First-principles data

Q: What does r2SCAN give for Nb₄Ru₅Sn₄ (P-43m, No. 215)?
A: The ρ is 9.29 g/cc, the formation energy with respect to competing phases is 82 meV/atom, the atomisation energy per atom is 5.68 eV/atom and the DOS at the Fermi level is 0.92 per eV per atom.

Task: estimate the r2SCAN result for the Co₁₇Ni₁₂(1 0 0) surface (I-43m, No. 217).
Answer: surface energy 2.26 J/m2

Task: estimate the r²SCAN+rVV10 result for chalcopyrite-ordered In₀.₅Ga₀.₅As.
Answer: V/N 25.2 A^3/atom

Experimentally, AgAlS2 (I-42d) has a band gap of 3.19 eV (single crystal, 300 K, thermoreflectance).
Q: What does HSE06 give for silver aluminum sulfide (AgAlS₂) (Pmc2₁, No. 26)?
A: The theoretical E_g is 2.87 eV.

Task: estimate the r2SCAN result for the CeHf₂O₆(2 1 0) surface (Pbcn, No. 60).
Answer: surface energy 1.34 J/m2

Q: What does r2SCAN give for the (0 0 1) surface of potassium amide (KNH₂) (P2₁/m, No. 11)?
A: The surface energy is 0.10 J/m2.

Task: estimate the r2SCAN result for Li₃Ca₂PN₄ (P2₁, No. 4).
Answer: electronic contribution to the dielectric constant from r2SCAN 4.55

Q: What does r2SCAN give for Si₂P₂H₇ (P-1, No. 2)?
A: The shear modulus μ is 2 GPa and the elastic modulus is 5 GPa.